Compound; Space group; experiment; Method; Result
zinc-blende GaP; F-43m; shear modulus 55.3 GPa (isotropic average of measured elastic constants), Young's modulus 140 GPa, C11 140.5 GPa (zinc blende, 300 K), C12 62.53 GPa (zincblende, single crystal, 300 K, n-type, 1-8e16 cm-3), C44 70.33 GPa (single crystal, 300 K), Poisson's ratio 0.305 (298 K); PET-OMAD-S (machine-learned potential); "Hill-averaged shear modulus G_H 44.99 GPa; E_Hill 113.3 GPa; C11 118.9 GPa; C12 58.17 GPa; C44 58.54 GPa; isotropic Poisson ratio (VRH) 0.259"
IrRhAg6; P-6m2; -; PET-OMAD-S (machine-learned potential); "Hill-averaged shear modulus G_H 50.42 GPa; E_Hill 135.8 GPa; C11 216.0 GPa; C12 128.3 GPa; C13 96.56 GPa; C33 255.6 GPa"